Calculated properties

| formula | space group | system | method | remark | result | experimental value |
|---|---|---|---|---|---|---|
| K2AgBi | #63 | - | r2SCAN+rVV10 and r2SCAN | - | Fröhlich coupling constant α for electrons 0.716; e⁻ polaron binding energy 9.5 meV; polaron mass for electrons 0.25 m₀; Fröhlich polaron coupling constant for holes 1.84; polaronic binding energy of a hole 25 meV; polaron mass for holes 2.1 m₀ | - |
| AgAlSiTe4 | I-4 | holes | r2SCAN with spin–orbit coupling | - | 900 K Seebeck coefficient when doped to 1e+18 carriers per cubic centimeter 689 μV/K; 900 K Seebeck coefficient when doped to 1e+19 carriers per cubic centimeter 498 μV/K; 900 K Seebeck coefficient when doped to 1e+20 carriers per cubic centimeter 309 μV/K; 900 K Seebeck coefficient when doped to 1e+21 carriers per cubic centimeter 145 μV/K | - |
| TlAg2AsS4 | #23 | - | r²SCAN | - | vibrational Helmholtz free energy at 50 K 27 meV atom⁻¹; vibrational Helmholtz free energy at 100 K 19 meV atom⁻¹; vibrational Helmholtz free energy at 200 K -10 meV atom⁻¹; vibrational Helmholtz free energy at 298 K -49 meV atom⁻¹; vibrational Helmholtz free energy at 600 K -211 meV atom⁻¹; vibrational Helmholtz free energy at 1000 K -486 meV atom⁻¹ | - |
| CaC2-type barium dioxide | - | p-type carriers | HSE06 with spin–orbit coupling | - | 900 K Seebeck coefficient when doped to 1e+18 carriers per cubic centimeter 901 μV/K; 900 K Seebeck coefficient when doped to 1e+19 carriers per cubic centimeter 703 μV/K; 900 K Seebeck coefficient when doped to 1e+20 carriers per cubic centimeter 505 μV/K; 900 K Seebeck coefficient when doped to 1e+21 carriers per cubic centimeter 310 μV/K | - |
| SrSi2O5 | #64 | - | r²SCAN | - | large-polaron binding energy for holes 433 meV; binding energy Eb of the Frohlich electron polaron 159 meV | - |
| 1111-type CaFeAsF | - | - | r²SCAN | - | average self-force constant of Ca 90 N/m; average self-force constant of Fe 140 N/m; average self-force constant of As 144 N/m; average self-force constant of F 83 N/m | - |
| Ca2ZrS4 | #55 | at 300 kelvin | r²SCAN | - | median vg of heat-carrying phonons along the direction of lowest κ 2.2 km s⁻¹; median lifetime of phonons carrying heat along the worst-conducting direction 6.7 ps | - |
| YCu2Ge2 | I4/mmm | - | r²SCAN | - | median phonon energy weighted by contribution to the resistivity at 77 K 12 meV | - |
| Ba9Ge4O | I4/m | electrons | r2SCAN with spin–orbit coupling | The undoped crystal's own electrons and holes change the coefficient by 10 μV/K or more up to 10¹⁹ per cm³ at 600 K and up to 10²⁰ at 900 K, and the second set's often at heavier doping and lower temperature too. Those values hang on the gap, and on giving electrons and holes the same relaxation time. r2SCAN usually makes a gap too narrow. HSE06 gives these bands a gap of 0.39 eV | 600 K Seebeck coefficient when doped to 1e+18 carriers per cubic centimeter -234 μV/K; 600 K Seebeck coefficient when doped to 1e+19 carriers per cubic centimeter -297 μV/K; 600 K Seebeck coefficient when doped to 1e+20 carriers per cubic centimeter -178 μV/K; 600 K Seebeck coefficient when doped to 1e+21 carriers per cubic centimeter -59 μV/K | - |
| K2NiF4-type caesium tetrachlorocadmate | #139 | - | r2SCAN+rVV10 | - | cell volume per atom 33.0 Å3/atom | volume = 33.36 Å³/atom (diffraction) |
| FeTa2F12 | #2 | - | r2SCAN+U+rVV10 | - | constant-volume specific heat capacity at 298 K 0.473 J/g·K | - |
| Na2PtTeO6 | #163 | at 300 kelvin | r²SCAN | - | median vg of heat-carrying phonons along the direction of lowest κ 1.9 km s⁻¹; median lifetime of phonons carrying heat along the worst-conducting direction 14 ps | - |
| HgGeTe | #156 | - | r2SCAN+rVV10 | - | largest phonon frequency in the Brillouin zone 180 cm⁻¹; first moment of the normalized phonon density of states 83 cm⁻¹; θD (from mean phonon frequency) 160 K; maximum phonon gap 0 cm⁻¹; zero-point vibrational energy 15.5 meV atom⁻¹; constant-volume specific heat capacity at 298 K 0.184 J/g·K | - |
| RbAuO | #139 | - | r²SCAN | - | average self-force constant of Rb 39 N/m; average self-force constant of Au 203 N/m; average self-force constant of O 180 N/m | - |
| γ-molybdenum monocarbide | - | at 600 kelvin | r²SCAN | metallic, and in good metals electrons carry most of the heat; by r2SCAN, their part is 87 W/(m K) at 300 K; the lattice part leaves out scattering by electrons, so may be too high | lattice thermal conductivity 100 W/(m·K); lattice thermal conductivity without isotope scattering 160 W/(m·K); lattice thermal conductivity at a crystallite size of 100 nm 46 W/(m·K); phonon thermal diffusivity Dph 29 mm²/s; heat capacity at constant volume (Cv) 3.62 MJ/(m³ K); heat-capacity-weighted anharmonic linewidth (% of frequency) 0.33 | - |
| LaCo3O6 | #12 | at 300 kelvin | r2SCAN+U | - | lattice thermal conductivity 30 W/(m·K); lattice thermal conductivity without isotope scattering 30 W/(m·K); lattice thermal conductivity at a crystallite size of 100 nm 20 W/(m·K); phonon thermal diffusivity Dph 12 mm²/s; heat capacity at constant volume (Cv) 2.52 MJ/(m³ K); heat-capacity-weighted anharmonic linewidth (% of frequency) 0.55 | - |